DFT results

Measurements on MnO(OH) (P21/c) find a bulk modulus of 86 GPa (powder, synchrotron X-ray diffraction in a diamond anvil cell to 12.7 GPa). Within r2SCAN+U, manganese(III) oxide hydroxide (MnO(OH)) (Cc, No. 9) is found to have an incompressibility of 98 GPa.
Within r2SCAN+rVV10, Pb5SnO8 (P2/m, No. 10) is found to have an incompressibility of 46 GPa.